According to SevenNet-l3i5 (machine-learned potential), Cs2Rb3KBr6 (Cmmm) has a formation energy of -1.80 eV per atom.
At the AM05 level, Sc2GaAl2N5 (Imm2) (remark: doubtful: it includes the strain energy of another functional's geometry) shows a formation energy of -1.24 eV per atom.
At the MACE-MPA-0+D3(BJ) (machine-learned potential) level, w-indium mononitride shows a formation energy of -0.05 eV per atom. Experimentally, it has a formation enthalpy of -4.6 kcal/mol (wurtzite, 298 K).
According to PBE+D3(BJ), a two-dimensional crystal of Zr2TiSnN4Cl4 (Fmm2) (1-layer-thick film) has a formation energy of -1.32 eV per atom.
According to LDA, NiAs-type SnCu has a formation energy of -0.07 eV per atom.
According to r2SCAN, ThRu2Ge2 (I4/mmm) has a formation energy of -0.75 eV per atom.
According to r2SCAN, HfNbGe2O8 (P422) (remark: doubtful: it includes the strain energy of another functional's geometry) has a formation energy of -2.49 eV per atom.
At the PBE level, Nb2Br5Cl3 (Cm) (remark: doubtful: it includes the strain energy of another functional's geometry) shows a formation energy of -1.14 eV per atom.
At the PET-OMat-S (machine-learned potential) level, TaSiC2 (P3m1) shows a formation energy of 0.08 eV per atom.
According to PBE+D3(BJ), tantalum disulphide (TaS2) (R-3m) has a formation energy of -1.15 eV per atom. Experimentally, TaS2 (P63/mmc) has a formation enthalpy of -1.223 eV/atom (powder, Kubaschewski's thermochemical tables).
At the revTPSS level, ordered Ti0.5Hf0.5O2 (Pmn2_1) (remark: doubtful: it includes the strain energy of another functional's geometry) shows a formation energy of -3.13 eV per atom. Experiment gives HfTiO4 (orthorhombic alpha-PbO2 type, disordered, Pbcn) a formation enthalpy of -2034 kJ/mol, or -3.513 eV/atom (powder, 298 K, oxide-melt solution calorimetry with tabulated oxide enthalpies).
At the PBEsol level, Zn2Ni2TiSiO8 (Imm2) shows a formation energy of -1.83 eV per atom.